First-principles data

GaAl3O6 [Cm]; PBEsol; cell volume per atom 10 Å³/atom
CdZnCl$_{2}$Br$_{2}$ [Cm], +1% (100) biaxial strain; PET-MAD-S 1.6+D3(BJ) (machine-learned potential); cell volume per atom 25 Å³/atom
RbTl$_{2}$CrF$_{6}$ [Fm-3m]; PBE+U; cell volume per atom 19 Å³/atom
NiCo$_{2}$Te$_{4}$ [Fd-3m]; PBE; cell volume per atom 22 Å³/atom
LiPb [P4/mmm]; PBEsol; cell volume per atom 22 Å³/atom [lab value: LiPb (R-3m): volume = 22.21 Å³/atom (diffraction)]
Cd$_{6}$S$_{5}$Se [P3m1]; Stillinger-Weber (force field); cell volume per atom 25 Å³/atom
AlInGa2O6 [R3, rhombohedral]; LDA; cell volume per atom 10 Å³/atom
ZrNi6Si6 [P6/mmm], +1.5% uniaxial strain along [0001]; PBEsol; cell volume per atom 12 Å³/atom
La$_{2}$PbSnSe$_{6}$ [I4/m]; PBE; cell volume per atom 30 Å³/atom
GeSiO$_{4}$ [Cmmm], +2% (001) biaxial strain; rigid-ion Morse (force field); cell volume per atom 9 Å³/atom
TiNbMo$_{2}$ [Imm2], -0.8% uniaxial deformation along [100]; PBEsol; cell volume per atom 16 Å³/atom
MgO [P4$_{2}$/mnm]; PET-OMAD-S (machine-learned potential); cell volume per atom 12 Å³/atom [lab value: MgO (Fm-3m): volume = 9.34 Å³/atom (diffraction)]
HgZn$_{3}$S$_{3}$Te [Cm], -0.75% uniaxial deformation along [001]; MACE-MPA-0 (machine-learned potential); cell volume per atom 24 Å³/atom
SnGeSi$_{2}$O$_{8}$ [C2], -0.8% uniaxial deformation along [100]; r2SCAN+rVV10; cell volume per atom 14 Å³/atom
Zr$_{2}$GeSiO$_{8}$ [I-4], +3% (110) biaxial strain; PBE; cell volume per atom 11 Å³/atom
Ta$_{3}$WS$_{8}$ [Imm2], -1.2% (010) biaxial strain; LDA; cell volume per atom 17 Å³/atom